First-principles data

With VASP (PBEsol with hybrid band edges), we obtain for a crystal of GaAs with zinc doping of 10^20.55 per cm³, thermally annealed at 550 °C following 950 °C growth at anion share 0.75 under hydrogen at 10^−1 bar a base-10 logarithm of the hole concentration per cm³ of 20.31, an EA − EV of 0.0223 eV and a dopant supersaturation of 0.0339 eV.
With r2SCAN, we obtain for Pd4Hg (I4/m) (remark: the magnetic order is undecided) a largest atom-resolved magnetic moment of 0.11 μB, a net magnetization of 0.06 T, a magnitude of the spin polarization at the Fermi level of 54 % and an energy gain of the FM state over the most stable alternative spin configuration of 1 meV per magnetic atom.
Calculations on N5Th3Y (P3m1, No. 156) with r2SCAN yield a ρ of 9.03 g/cc, a decomposition energy ΔEd (compound minus competing phases) of 84 meV atom⁻¹ and an E_coh of 6.87 eV atom⁻¹.
Calculations on Li4Na (R-3m, No. 166) with LDA yield a ρ of 0.77 g/cc and an electronic DOS g(EF) of 0.49 per eV per atom.
With r2SCAN+rVV10, we obtain for the (010) face of AsGePt (Pbca, No. 61) a surface energy σ of 1.51 J m-2.
With HSE06, we obtain for BaGa2SiTe6 (I222, No. 23) a calculated band gap of 0.79 eV.
With r2SCAN, we obtain for β-ErH2 (Fm-3m) a formation energy from the elements of -0.81 eV atom⁻¹. Measurements on it find a formation enthalpy of -49 kcal/mol (298 K).
Calculations on Al2BaSe4 (Cccm, No. 66) with r2SCAN yield a net magnetization of 0.00 μB/atom.
With our DFT code (PBEsol), we obtain for HfO2: the (−111) surface of monoclinic HfO2 with 1 C, 1 O and 2 H added, structure 10c2cc a ΔE vs. initial structure of -3.61 eV.
Calculations on Bi2LiTe4 (R-3m, No. 166) with r2SCAN yield a ρ of 6.91 g/cc, a decomposition energy ΔEd (compound minus competing phases) of 78 meV atom⁻¹, an E_coh of 2.55 eV atom⁻¹ and an electronic DOS g(EF) of 0.66 per eV per atom.
With PBE electron-phonon scattering with PBE bands corrected to HSE06, in an energy-diffusion equation, we obtain for a 2H-AlGaN2 film 20 microns thick doped at 1.2 x 10^16 cm^-3 a drift velocity of electrons at breakdown of 0.886 10⁷ cm/s.
With r2SCAN, we obtain for GaTeCl (Pnnm) a ρ of 4.29 g/cc, a decomposition energy ΔEd (compound minus competing phases) of -51 meV atom⁻¹ and an E_coh of 2.99 eV atom⁻¹. In experiments on GaTeCl (phase not stated), the density is 4.17 g/cm³.
With r2SCAN, we obtain for the (01-12) surface of Li2Al3AsO8 (R-3m) a surface energy σ of 1.39 J m-2.
With r2SCAN+rVV10, we obtain for the (001) face of F2OTa (Cmmm, No. 65) (atoms: as cut) an ionisation potential from a semi-local functional of 6.55 eV and a semilocal EA of 6.23 eV.
Calculations on N3Na (P4/mbm, No. 127) with HSE06+D3 yield a calculated band gap of 4.79 eV.
Calculations on InP3Sr3 (Pnma, No. 62) with r2SCAN yield a mean atomic volume of 27.8 Å³ per atom. Measurements on InP3Sr3 (Pnma) find a volume of 27.47 Å³/atom (diffraction).
With r2SCAN, we obtain for fluorite-type CuAl2 (Fm-3m) a mean atomic volume of 15.7 Å³ per atom. Experimentally, CuAl2 (I4/mcm) has a volume of 14.96 Å³/atom (diffraction).
With r2SCAN, we obtain for Na4ZnBeO4 (I222) a formation energy from the elements of -1.77 eV atom⁻¹.
Calculations on InK3La2O6 (C2/m, No. 12) with HSE06 yield a calculated band gap of 4.37 eV.
Calculations on the (010) face of Al2NiSc (Cmcm, No. 63) with PET-MAD (on structures that it relaxed, not DFT) yield an energy barrier for dissociating gaseous NH3 on the surface from a machine learning force field (MLFF), with structures optimised by the same model of 0.00 eV and a NH3 dissociation barrier from the adsorbed state, with energies and relaxed structures from a machine-learned interatomic potential of 0.78 eV.
With r2SCAN, we obtain for B2LaPt3 (P6/mmm, No. 191) a formation energy from the elements of -0.59 eV atom⁻¹.
With r2SCAN, we obtain for Bi3Ni2Pd2Sb (P-6m2, No. 187) a formation energy from the elements of -0.18 eV atom⁻¹.
Calculations on BaP2Rh2 (I4/mmm, No. 139) with PBE yield a ρ of 6.72 g/cc, a decomposition energy ΔEd (compound minus competing phases) of -99 meV atom⁻¹, an E_coh of 5.05 eV atom⁻¹ and an electronic DOS g(EF) of 0.69 per eV per atom.
With a hybrid's calculation of manganese's light (HSE06 ΔSCF on r2SCAN+U's structure, scaled to measurement), we obtain for Ge2MgO7Sr2 (P-42_1m, No. 113) a Mn²⁺ emission energy of 2.37 eV.
Calculations on anatase TiO2 (I41/amd) with r2SCAN yield a ρ of 3.88 g/cc and an E_coh of 6.78 eV atom⁻¹. Measurements on it find a density of 3895 kg/m³ (anatase, theoretical (X-ray) density) and a cohesive energy of 6.5625 eV per atom (anatase, 0 K).
With PBE, we obtain for the (0001) face of Au2Ba (P6/mmm, No. 191) a surface energy σ of 0.64 J m-2.
Calculations on the (011) face of β-HNSr with r2SCAN+rVV10 yield a surface energy σ of 0.81 J m-2.
Calculations on InP: the InP(110) surface with 2 O, 1 Si and 2 H added, structure 4fdb9b with r2SCAN yield a ΔE vs. initial structure of -0.91 eV.
With r2SCAN, we obtain for cubic double perovskite Ba2MgO6W a mean specific surface energy of the Wulff polyhedron of 1.20 J m-2, a flatness of the equilibrium crystal habit of 1, an elongation of the Wulff shape of 1, a sphericity Ψ of the equilibrium particle shape of 0.96 and an energy of formation of a 5 nm nanocrystal of -2.885 eV atom⁻¹.
With VASP (PBE+U), we obtain for Ga21In15N36:Hg (400 nm thick, background doping 1e18 cm⁻³) a log₁₀ of the Shockley-Read-Hall (SRH) carrier lifetime of -6.20 s and an open circuit voltage (Voc) of 1.51 V.
Calculations on Li6SnGe2O9 (C2/m) with HSE06, on the structure from r2SCAN yield an ion-clamped dielectric constant from the HSE06 hybrid functional of 3.26.
Calculations on the (001) face of GaSeZr (P4/nmm, No. 129) with r2SCAN+rVV10 yield a surface energy σ of 0.54 J m-2.